We ran r²SCANh on Co1 Hf1 N3 Y1 [C2/m] and found that its V/N is 11.5 Å³/atom.

When Ga3 Ge5 Zn2 [P-3m1] is calculated with r2SCAN meta-GGA, the V/N is 21.0 Å³/atom.

We ran r²SCAN+rVV10 on Cu1 K2 O4 Ti1 [P-4n2] and found that its V/N is 16.2 Å³/atom.

We ran r2SCAN meta-GGA on Ba2 Nb1 O6 Y1 [Fm-3m] and found that its V/N is 15.1 Å³/atom. In experiments on Ba2 Nb1 O6 Y1 (Fm-3m), the volume is 14.99 Å³/atom (diffraction).

We ran r²SCAN+U on Fe3 Na4 O12 Os1 [P-1] and found that its V/N is 10.6 Å³/atom.

When Ca3Sn [Pnma] is calculated with r2SCAN meta-GGA, the V/N is 31.8 Å³/atom.

When Ru5 Ta3 [Cmmm] is calculated with r2SCAN meta-GGA, the V/N is 15.2 Å³/atom.

We ran r2SCAN meta-GGA on Hf1 Mo2 [I4/mmm] and found that its V/N is 17.3 Å³/atom. Measurements on Hf1 Mo2 (Fd-3m) find a volume of 18.13 Å³/atom (diffraction).

When Sc2 Te3 [Fddd] is calculated with r2SCAN meta-GGA, the V/N is 30.4 Å³/atom. Measurements on it find a volume of 29.41 Å³/atom (298 K, diffraction).

We ran r2SCAN meta-GGA on B4 Ba2 Fe1 Rh4 [Fmmm] and found that its V/N is 15.0 Å³/atom.

When Mg3 Mn2 N4 [Pmmn] is calculated with r2SCAN meta-GGA, the V/N is 10.4 Å³/atom.

When Hf1 Nb2 O5 [P-1] is calculated with r2SCAN meta-GGA, the V/N is 13.8 Å³/atom.